compound & symmetry & case & method & remark & result & observed \\
\hline
SOCl2 & P21/m & - & r²SCAN+D3(BJ) & - & heat of formation -0.7 eV atom⁻¹ & - \\
ordered NaBa0.5Sr0.5BO3 & C2/m, #12 & C2/m configuration, 40% heteroatomic pairs & DFT (PBEsol) & - & energy relative to the Cm ordering -0.670 meV atom⁻¹ & - \\
CaFe2C2 & I4/mmm, #139 & - & MS2 & - & calculated energy gap 0.0 eV & - \\
Ru3Si2B2 & Cmmm, #65 & - & HSE06 hybrid DFT & - & calculated energy gap 0.0 eV & - \\
In3Al2PSb4 & C2 & -3% biaxial strain in the (001) plane & r²SCAN50 & - & calculated minimum direct band gap 3.327 eV & - \\
In5GaSb6 & C222, #21 & - & DFT (PBEsol) & - & average volume per atom 34 Å3/atom & - \\
ZnPb3S4 & R-3m, #166 & - & HSE06 hybrid DFT & - & calculated energy gap 0.6 eV & - \\
CuRuNb2 & P4/mmm, #123 & - & r2SCAN meta-GGA & - & average volume per atom 15 Å3/atom & - \\
Na2LiVH6 & Fm-3m, #225 & - & r²SCAN+SOC & - & calculated energy gap 0.0 eV & - \\
spinel CdCr2Se4 & Fd-3m & - & DFT (PBEsol) & - & mass per unit volume 5.795 g/cm³; average nearest-neighbour interatomic distance 2.529 angstrom; a-axis length 10.69 angstrom; average Se-site bond length (4 nearest neighbors) 2.538 angstrom & density 5.702 g/cm³ (spinel, X-ray density), a = 10.721 Å (spinel) \\
ordered Zr0.25Ti0.75V2N & I4mm, #107 & - & DFT-LDA & - & calculated energy gap 0.0 eV & - \\
VPt3Se5Te3 & P3m1, #156 & - & HSE03 & - & calculated energy gap 0.0 eV & - \\
Ta3WAs4 & P-1 & - & r2SCAN meta-GGA & - & mass per unit volume 12.20 g/cm³; average nearest-neighbour interatomic distance 2.558 angstrom; a-axis length 7.021 angstrom; b-axis length 7.123 angstrom; c-axis lattice parameter 7.305 angstrom & - \\
Ti4CoCu8Al3 & P4/mmm, #123 & - & PET-OMat-S (machine-learned potential) & without LO-TO splitting & highest phonon wavenumber at q = 0 (without LO–TO splitting) 277 cm^-1 & - \\
ordered Mg0.5Hg0.5SnSe2 & P2/m, #10 & - & HSE06 hybrid DFT & - & calculated energy gap 0.0 eV & - \\
ZrZnSnAl & Pmmm, #47 & - & PET-OMat-S (machine-learned potential) & - & Voigt–Reuss–Hill shear modulus 34.37 GPa; Young's modulus (Voigt–Reuss–Hill average) 90.36 GPa; Poisson's ratio from the Hill-averaged bulk and shear moduli 0.315; longitudinal sound velocity v_l (polycrystalline) 4.388 km s⁻¹; polycrystalline transverse sound velocity 2.282 km s⁻¹; elastic Debye temperature θ_D 284.9 K & - \\
W2CoAl3 & R-3m & -1.5% biaxial strain in the (0001) plane & DFT (PBEsol) & - & average volume per atom 13 Å3/atom & - \\
ordered CrGaSe0.5S2.5 & Cm, #8 & collinear AFM, moments changing sign from one (001) plane to the next & HSE06 hybrid DFT & - & calculated energy gap 2.1 eV & - \\
CdSnS & P3m1, #156 & - & MS2 & - & calculated energy gap 0.0 eV & - \\
ZrAu4 & I4/m & -1% biaxial strain in the (001) plane & DFT-LDA & - & electronic density of states near the Fermi level (within about 0.2 eV) 0.393 states/eV per atom & - \\
CaLaPTe & R3m & - & SevenNet-0 (machine-learned potential) & without LO-TO splitting & highest phonon wavenumber at q = 0 (without LO–TO splitting) 222 cm^-1 & - \\
FeAu & R-3m & no spin & OFR2 & - & average volume per atom 14 Å3/atom & - \\
La3BiSe2 & P-3m1, #164 & +1% biaxial strain parallel to (0001) & PET-OMAD-S (machine-learned potential) & - & average volume per atom 30 Å3/atom & - \\
C3H5N3O4 & Cc, #9 & - & r²SCAN+D3(BJ) & without LO-TO splitting & highest phonon wavenumber at q = 0 (without LO–TO splitting) 3332 cm^-1 & highest zone-centre phonon 3142 cm⁻¹ (infrared) \\